First-principles data

r2SCAN+rVV10 predicts that Tb4P3S (I4/mmm) has a heat of formation of -2.07 eV atom⁻¹.

DFT-r2SCAN predicts that NdNiRu (Imma) has a heat of formation of -0.24 eV atom⁻¹.

r2SCAN+rVV10 predicts that Ag8In7ZrTe8Se8 (C2) has a heat of formation of -0.41 eV atom⁻¹.

DFT-PBEsol gives L12 ScAl3 (Pm-3m) a heat of formation of -0.47 eV atom⁻¹. Experimentally, ScAl3 (Pm-3m) has a formation enthalpy of -174 kJ/mol (L12 ordered cubic, 300 K).

r2SCAN+rVV10 predicts that LaRhO3 (Pnma) has a heat of formation of -2.45 eV atom⁻¹.

r2SCAN+rVV10 gives Gd2NCl2 (P-3m1) a heat of formation of -2.25 eV atom⁻¹.

DFT-r2SCAN predicts that GdIr3B2 (P6/mmm) has a heat of formation of -0.74 eV atom⁻¹.

DFT-r2SCAN predicts that Bi2Nb3S6 (P63/mcm) has a heat of formation of -1.06 eV atom⁻¹.

r2SCAN+U predicts that AlWO4 (C2/m) has a heat of formation of -2.67 eV atom⁻¹.

r2SCAN+rVV10 gives NaBa4Sb3O12 (Im-3m) a heat of formation of -2.45 eV atom⁻¹.

DFT-r2SCAN predicts that Sr7Mn4GeSb4O24 (P1) has a heat of formation of -2.34 eV atom⁻¹.

DFT-r2SCAN predicts that NaAgO (I4/mmm) has a heat of formation of -0.90 eV atom⁻¹.

DFT-r2SCAN predicts that ZrNb3P4 (Pm-3m) (no spin) has a heat of formation of -0.89 eV atom⁻¹.

HSE06+D3 predicts that Ga2Se5 (C2/m) has a heat of formation of -0.46 eV atom⁻¹.

DFT-r2SCAN gives Ti4NbSiSb2 (I4/mcm) a heat of formation of -0.64 eV atom⁻¹.

DFT-r2SCAN predicts that Gd2OS2 (Pnma) has a heat of formation of -2.88 eV atom⁻¹.

r2SCAN+rVV10 predicts that MnAsS3 (C2/m) has a heat of formation of -0.46 eV atom⁻¹.

DFT (LDA) predicts that Zr4Ni3Ir (Pmm2) has a heat of formation of -0.58 eV atom⁻¹.

DFT-r2SCAN predicts that Ti2VIn (P4/mmm) has a heat of formation of -0.19 eV atom⁻¹.

DFT-r2SCAN gives Sr2Al3Ge (R-3m) a heat of formation of -0.35 eV atom⁻¹.

DFT-r2SCAN predicts that Ti2TcCo (Fm-3m) has a heat of formation of -0.51 eV atom⁻¹.

DFT-r2SCAN predicts that Ba8InRh7F40 (P-1) has a heat of formation of -2.91 eV atom⁻¹.

r2SCAN+rVV10 gives Sr19In8N7 (Fm-3m) a heat of formation of -0.70 eV atom⁻¹.

r2SCAN+rVV10 predicts that Pb31BiSe32 (Pm-3m) has a heat of formation of -0.65 eV atom⁻¹.

DFT-r2SCAN gives Cu3PSe4 (Pmn2_1) a heat of formation of -0.21 eV atom⁻¹.

r2SCAN+rVV10 gives MnAl31Bi16P16 (C2) a heat of formation of -0.28 eV atom⁻¹.

r2SCAN+rVV10 gives Ca11Cu4In9 (Cmmm) a heat of formation of -0.43 eV atom⁻¹.

DFT-r2SCAN gives TiTa2Nb2 (I4/mmm) a heat of formation of 0.05 eV atom⁻¹.

DFT-HSE06 predicts that Na2CdGeS4 (Pmn2_1) has a heat of formation of -0.88 eV atom⁻¹.

r2SCANh predicts that Ag4TiIr3(SO4)8 (P-1) has a heat of formation of -1.27 eV atom⁻¹.

DFT-r2SCAN predicts that LiScO2 (R-3m) has a heat of formation of -3.20 eV atom⁻¹.

r2SCAN+rVV10 gives La2SbTe3 (P-4m2) a heat of formation of -1.57 eV atom⁻¹.